DFT results

Li7TaO6 [R3] / HSE06 / calculated min. direct gap 5.946 eV
Bi2TiSc3P2 [P3m1, No. 156] / SevenNet-l3i5 (machine-learned potential) / isotropic shear modulus μ (Hill approximation) 31.29 GPa / Young's modulus E in the Hill approximation 83.08 GPa / elastic constant C11 115.0 GPa / elastic constant C12 56.47 GPa / elastic constant C13 68.33 GPa / elastic constant C33 105.5 GPa
Al2NiRuTi2 [P-6m2, No. 187] / HSE06 (remark: doubtful: it includes the strain energy of another functional's geometry) / E_form -0.6 eV per atom
InAlN2 [P3m1], +0.75% uniaxial strain along [0001] / PET-OMat-S (machine-learned potential) / V/N 13 Å^3/atom
ditantalum silicide [P-3m1, No. 164], -3% isotropic strain within the (10-10) plane / MACE-MPA-0 (machine-learned potential) / lowest optical-branch frequency at the BZ center (negative for an imaginary mode) 102.5 cm-1
D022 niobium trialuminide / HSEsol / D(E) averaged from about 0.4 eV below to about 0.4 eV above E_F 0.123 states/eV per atom / maximum zone-centre phonon frequency ω_max of the modelled cell 392.8 cm-1
NiRh2MgC [P4/mmm, No. 123], -1.6% isotropic strain within the (110) plane / r²SCAN / D(E) averaged from about 0.2 eV below to about 0.2 eV above E_F 0.234 states/eV per atom / strain energy per atom 7.147 meV per atom / average in-plane stress (tensile positive) -5.922 GPa
CuIrMoV [Pmmm, No. 47] / MS-PBEl / V/N 13 Å^3/atom
Ge5S2SeTe2 [C2/m] / MACE-MPA-0 (machine-learned potential) / E_form -0.1 eV per atom
Pb6S3SeTe2 [C2/m], +3.6% shear strain between [010] and [100] / PBEsol (remark: without LO-TO splitting) / highest optical phonon frequency at Γ 196 cm-1
Cu2Co [C2/m, No. 12], in the IrCu2 lattice / LDA / D(E) averaged from about 0.2 eV below to about 0.2 eV above E_F 1.048 states/eV per atom / spin polarisation of the electronic states near the Fermi level -69.96 % / maximum local spin moment 1.563 Bohr magnetons
ZnCu3 [I4/mmm, No. 139] / PBEsol / ρ_ph(300 K) in the ab plane 2.740 μΩ-cm / phonon-induced electrical resistivity in the c direction at 300 K 2.629 μΩ-cm / EPC constant λ 0.191 / conduction-electron mean free path at 300 K 25.78 nm
In2AgIr [Pmmm, No. 47] / r²SCAN / E_form 0.0 eV per atom
ordered MgTe0.5S0.5 [Cm, No. 8] / AM05 / maximum zone-centre phonon frequency ω_max of the modelled cell 325.5 cm-1 / ΔH_mix relative to MgTe (P63mc) and MgS (P63mc) 50.44 meV per atom
ZrSi2 [Cmcm] / HSE06 / V/N 17 Å^3/atom; vs expt.: volume 16.79 Å³/atom (diffraction)
Zn4SSe2Te [Pmm2, No. 25], [100], [010] shear strain component = +1.2% / DD-PBE0 / calculated min. direct gap 2.030 eV